* PbSnTe2 (space group P4/mmm), -1.5% biaxial strain in the (001) plane: PET-MAD-S 1.6 (machine-learned potential) elastic strain energy 5.295 meV per atom, ⟨σ$_∥$⟩ (tension positive) -1.768 GPa
* 1T-platinum(IV) selenide (space group No. 164): rev-vdW-DF2 volume 20.6 Å^3/atom; vs expt.: volume 20.18 Å³/atom (diffraction)
* monoclinic Cu$_2$HgPbS$_3$Se (space group No. 9): PBEsol ΔH$_f$ -0.22 eV/atom
* trigonal Cd$_3$Hg$_2$Zn$_3$S$_8$ (space group No. 156), -0.5% uniaxial strain along [0001]: PBEsol volume 22.8 Å^3/atom